DFT results

Calculations on LaCu₂Ga (P6₃/mmc) with AM05 yield a V/N of 18.9 Å³/atom.
Calculations on PdCu2Al3 (P4/mmm) (+1.6% biaxial strain in the (001) plane) with DFT-r2SCAN yield a V/N of 13.6 Å³/atom.
Calculations on ZnIn3AsTe4 (P1) (P1 order with 44% unlike pairs) with DFT-PBEsol yield a V/N of 31.8 Å³/atom.
Calculations on HfPtS₄ (P1) (at 6 GPa) with rev-vdW-DF2 yield a V/N of 18.2 Å³/atom.
With PET-OMAD-S+D3(BJ) (machine-learned potential), we obtain for Sn₃SiS₄Se₄ (P2/m) (remark: doubtful: it relaxed to a cell whose proportions differ from the given one's by over 8%) a V/N of 21.5 Å³/atom.
With DFT-r2SCAN, we obtain for Pb2HgSnTe4 (R3m) (remark: doubtful: this method may have relaxed the cell to another structure than the given one) a V/N of 32.7 Å³/atom.
Calculations on C₈H₆N₂O₂Se₄ (P1̄) with r2SCAN+D3(BJ) yield a V/N of 13.1 Å³/atom.
Calculations on SbSO (I4/mmm) (at 6 GPa) with DFT-r2SCAN yield a V/N of 16.3 Å³/atom.
With rVV10, we obtain for Ni₂BrCl₃ (P1̄) (P-1 order with 50% unlike pairs) (remark: doubtful: it relaxed to a cell whose proportions differ from the given one's by over 8%) a V/N of 21.6 Å³/atom.
Calculations on MnNi₂ (P2₁/m) (+3% uniaxial strain along [100]) with DFT-r2SCAN (remark: doubtful) yield a V/N of 11.5 Å³/atom.
With r2SCAN+D3(BJ), we obtain for C12H4P2Se2 (P-1) (at 4 GPa) a V/N of 11.8 Å³/atom.
Calculations on AlW₅ (C2/m) with DFT (LDA) yield a V/N of 15.2 Å³/atom.
Calculations on A15 V₃Sn with DFT (LDA) yield a V/N of 14.4 Å³/atom. In the lab, it shows a volume of 15.35 Å³/atom (diffraction).
Calculations on TaRuAl (Amm2) with DFT-r2SCAN yield a V/N of 15.4 Å³/atom.
Calculations on Ti₂PtAl₃ (R3̄m) with DFT-PBEsol yield a V/N of 15.4 Å³/atom.
Calculations on ZrSn₅Ga₂O₂ (Amm2) with DFT-r2SCAN yield a V/N of 20.6 Å³/atom.
Calculations on HfVMo2N4 (P3m1) with PET-MAD-S 1.6 (machine-learned potential) yield a V/N of 10.2 Å³/atom.
Calculations on rosiaite (lead metaantimonate) (-4.5% biaxial strain in the (0001) plane) with DFT (LDA) yield a V/N of 13.6 Å³/atom. In the lab, unstrained PbSb2O6 (P-31m) shows a volume of 14.49 Å³/atom (diffraction).
Calculations on Pb₄Si₇C (P3m1) with DFT-r2SCAN yield a V/N of 24.7 Å³/atom.
With PET-OMat-S (machine-learned potential), we obtain for Ni3AuIn2 (P6/mmm) (-1.6% biaxial strain in the (0001) plane) a V/N of 16.8 Å³/atom.
Calculations on Ga4B3N7 (R3m) with PET-OMat-S (machine-learned potential) yield a V/N of 9.2 Å³/atom.
With DFT-r2SCAN, we obtain for Ti3Nb3Ge2Si (P-62m) a V/N of 16.2 Å³/atom.
Calculations on PtIn₂GeO₆ (R3) (+1.2% uniaxial strain along [0001]) with DFT-HSE06 yield a V/N of 11.9 Å³/atom.
Calculations on SbS2H (R3m) with DFT (LDA) yield a V/N of 15.4 Å³/atom.
With DFT-r2SCAN, we obtain for Pd₂AuAgSn₄ (P3̄m1) (+1.5% uniaxial strain along [0001]) a V/N of 21.5 Å³/atom.
Calculations on Cr₄AgHgSe₈ (F4̄3m) with DFT-HSE06 yield a V/N of 22.3 Å³/atom.
Calculations on Al₅SiS₄ (I4/m) with DFT-r2SCAN (remark: doubtful: this method may have relaxed the cell to another structure than the given one) yield a V/N of 18.5 Å³/atom.
With DFT-r2SCAN, we obtain for Zr₃GaC (Cmcm) a V/N of 17.8 Å³/atom.
Calculations on Mg5Cd3 (Cmmm) with DFT-r2SCAN yield a V/N of 21.2 Å³/atom.
Calculations on SnTiSe₄ (P4̄2c) (at 4.5 GPa) with DFT-PBEsol yield a V/N of 24.4 Å³/atom.
Calculations on Ba₃Zn₂Sn₄ (C2/m) (+1% biaxial strain in the (001) plane) with SevenNet-l3i5 (machine-learned potential) yield a V/N of 34.0 Å³/atom.
With DFT-HSE06, we obtain for NaAcFeH6 (P3m1) a V/N of 10.4 Å³/atom.